First-principles data

LDA+U run on PuOF (P4/nmm) finished: volume per atom = 14.5 Å³/atom
EAM (force field) run on CoNi5Cu10 (Cmmm) finished: volume per atom = 11.5 Å³/atom
r2SCAN+rVV10 run on α-I₃Ru (R3̄) finished: volume per atom = 31.9 Å³/atom
SevenNet-0 (machine-learned potential) run on Ag₂Cu₂LiZn₄ (Immm) finished: volume per atom = 14.7 Å³/atom
DFT-HSE06 run on Na₅O₄Ru (C2/m) finished: volume per atom = 14.4 Å³/atom
SevenNet-l3i5 (machine-learned potential) run on Ag₂Ga₂O₃S (C2) finished: volume per atom = 15.8 Å³/atom
DFT-PBEsol run on Ru₅V₇ (Cmmm) finished: volume per atom = 13.0 Å³/atom
DFT-r2SCAN run on AlCa₂Ir₂ (Immm) finished: volume per atom = 20.5 Å³/atom
DFT-r2SCAN run on scheelite-type CaMoO₄ finished: volume per atom = 13.0 Å³/atom [experimental value: volume 12.98 Å³/atom (diffraction)]
MACE-MPA-0 (machine-learned potential) run on CoNi₂Se₄ (C2/m) finished: volume per atom = 16.6 Å³/atom
DFT-r2SCAN run on TaSiGe2 (P-4m2) finished: volume per atom = 23.3 Å³/atom
DFT-PBEsol run on Ba₃CaSn₄Zn₄ (C2/m) finished: volume per atom = 28.9 Å³/atom
DFT-r2SCAN run on N₃Zr₄ (I4/mmm) finished: volume per atom = 13.9 Å³/atom
DFT-r2SCAN run on MnNi6In (P4/mmm) finished: volume per atom = 11.9 Å³/atom
DFT-r2SCAN run on GaInTe₃ (P2₁/c) finished: volume per atom = 34.8 Å³/atom
r2SCAN+D3(BJ)-ATM run on CdS₃Zn₂ (P31m) finished: volume per atom = 21.2 Å³/atom
PET-OMat-S (machine-learned potential) run on AgGaPd₂ (P4/mmm) finished: volume per atom = 15.7 Å³/atom
DFT-PBEsol run on Sc6InGaN8 (C2) finished: volume per atom = 11.2 Å³/atom
DFT-r2SCAN run on KAgF3 (Pm-3m) finished: volume per atom = 16.1 Å³/atom [experimental value: KAgF3 (Cmmm): volume 16.10 Å³/atom (diffraction)]
r2SCAN+rVV10 run on Co₂Ge (P4/nmm) finished: volume per atom = 12.1 Å³/atom
PET-MAD-S 1.6 (machine-learned potential) run on Au₃LaSr (Cmcm) finished: volume per atom = 26.8 Å³/atom
DFT-HSE06 run on YbAgIn2 (Cmcm) finished: volume per atom = 24.6 Å³/atom
PET-OMat-S+D3(BJ) (machine-learned potential) run on CdRb₂S₄Zn₂ (C2/m) finished: volume per atom = 23.9 Å³/atom
DFT-r2SCAN run on AlGa₃Li₂Sc₄ (Amm2) finished: volume per atom = 19.5 Å³/atom
DFT-r2SCAN run on Au₃BaPt₂ (P6/mmm) finished: volume per atom = 21.0 Å³/atom
DFT-PBEsol run on AgAl₂Au₂Mg (P3̄m1) finished: volume per atom = 16.5 Å³/atom
HSE06+D3 run on S₂Se₄Sn₂Zr (C2/m) finished: volume per atom = 25.6 Å³/atom
DFT-HSE06 run on Ag₂As₂Si (I4̄2d) finished: volume per atom = 20.7 Å³/atom
DFT-HSE06 run on Hg8S6TeSe (Cm) finished: volume per atom = 27.4 Å³/atom
rev-vdW-DF2 run on ordered MnBr₀.₅I₂.₅ (Amm2) finished: volume per atom = 32.6 Å³/atom
r2SCAN+D3(BJ)-ATM run on B₂Ti₂W (P4/mbm) finished: volume per atom = 11.4 Å³/atom
DFT-r2SCAN run on AgCd₂Cu₃S₄Si₂Te₄ (C2) finished: volume per atom = 24.1 Å³/atom